Simulation summary

Pb4SnS3Te2 (I4mm), (010) surface, 6.2 Å film | PET-OMAD-S (machine-learned potential) | surface energy σ: 0.14 J m⁻²
In2AlP2As (P3m1), (11-20) surface, 4.2 Å film | DFT-PBE | theoretical electronic band gap: 1.95 eV
Nb2Br7Cl (Cm) | HSE06+D3(BJ)-ATM | theoretical electronic band gap: 1.75 eV
NbAs2 (C2/m), (100)-oriented surface, 16.3 Å thick film | DFT-PBEsol | surface energy σ: 1.66 J m⁻²
NiAl2 (C2/m), (100)-oriented surface, 18.9 Å thick film | DFT (LDA) | workfunction: 4.46 eV
Mo3TlSe3 (P63/m), Ag_Tl, substituted fraction x = 1/4 | DFT-PBEsol | unit-cell parameter a: 8.713 Å | c-axis length: 4.483 Å | doped-site bond distance d_avg, averaged over the 12 nearest neighbours: 3.443 Å | lattice volume change on a per-atom basis: -0.683 %
InNa3O2 (Pmmm) | SCAN | DOS within ~0.4 eV of E_F: 0.237 states/eV per atom
ZrMoN2 (P-6m2), (11-20) surface, 4.5 Å film | DFT-PBE (remark: doubtful: it includes the strain energy of another functional's geometry) | surface energy σ: 1.86 J m⁻²
SnGe3Te4 (Cm) | hybrid DFT (HSE06) | theoretical electronic band gap: 0.48 eV
Zr2Ti2VN5 (Imm2) | DFT-PBE | magnetic moment per atom: 0.11 μ_B/atom
Co3Ru (P63/mmc) | DFT-PBEsol (remark: doubtful) | magnetic moment per atom: 0.82 μ_B/atom
γ-TeO2, (010)-oriented surface, 5.1 Å thick film | DFT-PBEsol | E_vac − E_CBM: 2.91 eV
Ge2HfN4 (Cc), O_N (site 4 of 4), substituted fraction x = 1/16 | DFT-PBEsol | energy of substitution: -1.10 eV
Ga5As4Sb (Imm2), (100)-oriented surface, 8.2 Å thick film | DFT-PBEsol | E_vac − E_CBM: 4.00 eV
NaCl-type ScAs | DFT (r2SCAN) | unit-cell parameter a: 5.483 Å; vs expt.: a = 5.464 Å (diffraction)
BGaAlP3 (Imm2), (010) surface, 3.6 Å film | PBE+D3 | ionization potential (IP): 5.18 eV